Computed values

NiMn3SiO7 (space group No. 173) by PBE+U → total magnetic moment per atom 1.25 Bohr magnetons per atom
CdMnS2 (space group Cm), -1.2% uniaxial strain along [100] by DFT-LDA → total magnetic moment per atom 0.00 Bohr magnetons per atom
CoFeLa2O6 (space group No. 12) by LAK → total magnetic moment per atom 0.50 Bohr magnetons per atom
V3BaO7 (space group No. 59) by r2SCAN meta-GGA → total magnetic moment per atom 0.27 Bohr magnetons per atom
MnGe3S2Se2 (space group No. 44) by DFT (PBE) → total magnetic moment per atom 0.62 Bohr magnetons per atom
YGdN2 (space group No. 123) by LAK → total magnetic moment per atom 1.75 Bohr magnetons per atom
NiFe (space group No. 221) by DFT (PBE) → total magnetic moment per atom 1.74 Bohr magnetons per atom; vs experimental value: Fe0.5Ni0.5 (alloy, Fm-3m): saturation moment per atom 1.65 μB (magnetisation)
Mn6AlSi (space group Pm-3), on the lattice of Mo6AlSi by DFT-LDA → total magnetic moment per atom 2.10 Bohr magnetons per atom
SnNiLa2O6 (space group No. 14), spins ferromagnetic by PBEsol+U → total magnetic moment per atom 0.20 Bohr magnetons per atom
GaNdGe (space group No. 187) by DFT (PBEsol) (remark: not the ground state) → total magnetic moment per atom 1.29 Bohr magnetons per atom
9R-MnBaO3 by LDA+U (remark: not the ground state) → total magnetic moment per atom 0.60 Bohr magnetons per atom
LiCaTiH6 (space group F-43m), on the lattice of LiSrTiH6 by r2SCAN meta-GGA → total magnetic moment per atom 0.11 Bohr magnetons per atom